DFT results

With r²SCAN+rVV10, we obtain for Pb2HgSeTe2 (#44) a mean density of states in a window of roughly ±0.2 eV centred on EF of 0.286 states/eV per atom.
With r2SCAN, we obtain for ScGaAl2N4 (#25) (under biaxial strain of +1% in the (001) plane) a wavenumber of the lowest-lying optical phonon at the Brillouin zone centre (negative if imaginary) of 162.1 cm-1, a direction-averaged optical dielectric constant of 5.192 and a directionally averaged long-wavelength refractive index of 2.279.
Calculations on GaAl2B2As5 (#160) with PET-OMat-S (machine-learned potential) yield a wavenumber of the lowest-lying optical phonon at the Brillouin zone centre (negative if imaginary) of 51.65 cm-1.
Calculations on Ga7N3Sb3As (#1) with PBEsol yield a formation energy from the elements of -0.07 eV atom⁻¹.
Calculations on ZrSe2I2 (#12) with rVV10 yield a wavenumber of the lowest-lying optical phonon at the Brillouin zone centre (negative if imaginary) of 43.07 cm-1.
With EAM (force field), we obtain for AuCu (#187) a mean atomic volume of 14.6 Å³/atom. When AuCu (P4/mmm) is measured, the volume is 14.39 Å³/atom (diffraction).
With r2SCAN, we obtain for Zn2ZrTiN4 (P2/m) a CBM effective mass of 0.73 mₑ.
Calculations on TiRuO3 (#148) with HSE06 yield a mean atomic volume of 10.3 Å³/atom.
With rev-vdW-DF2, we obtain for Y2AgAl7 (#115) a mean density of states in a window of roughly ±0.2 eV centred on EF of 0.396 states/eV per atom.
Calculations on Si3C (#164) (uniaxial [11-20] strain of +3%) with MEAM (force field) (remark: without LO-TO splitting) yield a maximum zone-center phonon frequency (no LO-TO splitting) of 805 cm-1.
With MACE-MPA-0 (machine-learned potential), we obtain for Ge3Pb2C3 (#42) (remark: without LO-TO splitting) a maximum zone-center phonon frequency (no LO-TO splitting) of 487 cm-1.
With HSE06, we obtain for plattnerite (lead dioxide) (under biaxial strain of +0.5% in the (110) plane) a theoretical electronic band gap of 0.29 eV. When unstrained PbO2 (β, P42/mnm) is measured, the optical gap is 1.7 eV.